How well do first-principles methods describe Na4P2O7 (P212121)?

Volume: calculated: DFT-r2SCAN 12.92 Å³/atom | lab: 13.09 Å³/atom (diffraction)
Density: calculated: DFT-r2SCAN 2.63 g/cm³ | lab: 2.53 g/cm³ (298 K); 2.45 g/cm³
Formation energy: calculated: DFT-r2SCAN -2.422 eV/atom | lab: -3188 kJ/mol, or -2.542 eV/atom (formation enthalpy, 298 K); -762 kcal/mol, or -2.54 eV/atom (formation enthalpy, 298 K); -760.8 kcal/mol, or -2.538 eV/atom (formation enthalpy, 298 K); -3166 kJ/mol, or -2.524 eV/atom (formation enthalpy, rhombic, 298 K)